Simulation summary

## MoW in P4/mmm
PET-OMat-S (machine-learned potential) results
atomic volume: 16 Å3/atom

## wurtzite InAs in P63mc
PBE results
atomic volume: 30 Å3/atom
experimental value: InAs (F-43m): volume = 27.79 Å³/atom (diffraction)